Formula  Symmetry  Case  Functional  Remark  Result  expt.
Sc2Co2GeSi  P4mm  -  r2SCAN  -  DOS near E_F (about ±0.4 eV) 0.609 states/eV per atom; G_H 77.23 GPa; aggregate Young's modulus Y (VRH) 192.0 GPa; C11 228.6 GPa; C12 84.76 GPa; C13 76.09 GPa  -
Pb3Sn2S3TeSe  Cm  -  WC  doubtful: it includes the strain energy of another functional's geometry  excess enthalpy over a mechanical mixture of R3m Pb3Sn2S3Se2 and R3m Pb3Sn2S3Te2 5.144 meV per atom  -
(110)-oriented Y2ScAg surface  P4/mmm  9.9 Å film  HISS  doubtful: it includes the strain energy of another functional's geometry  surface energy 0.94 J/m^2  -
La3AuZn2  -  (110) surface slab, about 8 Å thick, with Ag for the outermost Au  HSE06  -  WF 3.08 eV  -
Ta6WMo5  C2/m  Ti substituting for Mo (site 3 of 3), 1 in 10  PBEsol  -  unit-cell parameter a 7.839 Å; b lattice parameter 13.58 Å; unit cell dimension c 4.531 Å; average bond length at the dopant site (8 nearest neighbors) 2.804 Å; ΔV_atom/V_atom 0.336 %  -
Ag3Al7  -  (110) surface slab, about 12 Å thick ({551} on the underlying cubic axes), with Co for the outermost Al  PBEsol  -  DOS near E_F (about ±0.2 eV) 0.567 states/eV per atom; spin polarization near the Fermi level -26.17 %; maximum local spin moment 0.992 Bohr magnetons  -
B2 MnPd  -  Cu_Mn, 1 in 16  PET-OMat-S (machine-learned potential)  -  ΔE_sub -0.12 eV  -
In4Ga3Sb7  I-4m2  neutral In vacancy (site 2 of 2), 28-atom cell, from the pure elements  LDA  doubtful: it includes the strain energy of another functional's geometry  defect formation enthalpy ΔH_f 2.58 eV  -
ordered Mg0.5Zn0.5La2  P4/mmm  -  r2SCAN  -  DOS near E_F (about ±0.4 eV) 1.157 states/eV per atom  -
Ti5Se4  I4/m  (110) surface, 20.3 Å film  HSE03  -  DOS near E_F (about ±0.2 eV) 0.536 states/eV per atom  -
(11-20)-oriented PdSnSe2 surface  R-3m  5.9 Å film  HSE06  -  DOS near E_F (about ±0.2 eV) 0.521 states/eV per atom  -
CaPdIn5  P4/mmm  Mg_In (11-fold site), 1 in 20  HSE06  doubtful  DOS near E_F (about ±0.4 eV) 0.278 states/eV per atom  -
Ni2CuAl  I-4m2  -  SevenNet-l3i5 (machine-learned potential)  -  lowest ω_opt(Γ) (< 0 if imaginary) 166.8 cm-1  -
HfRhAs  -  (10-10) film, about 11 Å thick (on the ordered crystal's own axes)  HSE06  -  WF 3.63 eV  -
tetragonal zircon BVO  I4_1/amd  Ti_V, 1 in 6  HSE06  doubtful: it includes the strain energy of another functional's geometry  ΔE_sub 1.26 eV  -
(110)-oriented Rh2AgSi surface  P4/mmm  8.1 Å film  HSE06  -  DOS near E_F (about ±0.2 eV) 0.439 states/eV per atom  -
Ti4CrN5  I4/mmm  -  PBEsol+DMFT  not the ground state  largest long-lived d-shell local moment in the paramagnetic state 2.283 Bohr magnetons; largest instantaneous d-shell moment m_inst 2.712 Bohr magnetons  -
ordered PdTe1.25S0.75  P3m1  neutral Va_Te (site 2 of 5), 36-atom cell  rVV10  -  DOS near E_F (about ±0.4 eV) 0.480 states/eV per atom  -
beta-gallium(II) sulfide  P6_3/mmc  -  LDA  -  calculated largest energy gap near the Fermi level 1.471 eV; calculated HOMO-LUMO energy gap ΔE_HL 1.471 eV  band gap = 2.58 eV (2H beta layered hexagonal, 300 K, optical absorption)
NiAgCu3  R3m  -  r²SCAN+rVV10  doubtful: it includes the strain energy of another functional's geometry  formation enthalpy 0.15 eV per atom  -
(100)-oriented MgZn2S2Te surface  Imm2  6.0 Å film  PBEsol  -  calculated band gap 1.62 eV  -
SrPtSi  P4/nmm  -  PBEsol  -  atomic volume 22.9 Å³ per atom  -
AuAgSb  F-43m  neutral Va_Sb, 24-atom cell  r²SCAN+SOC  -  DOS near E_F (about ±0.4 eV) 0.359 states/eV per atom  -
BaAgAuSnSe4  C2  -  HSE06  -  atomic volume 29.6 Å³ per atom  -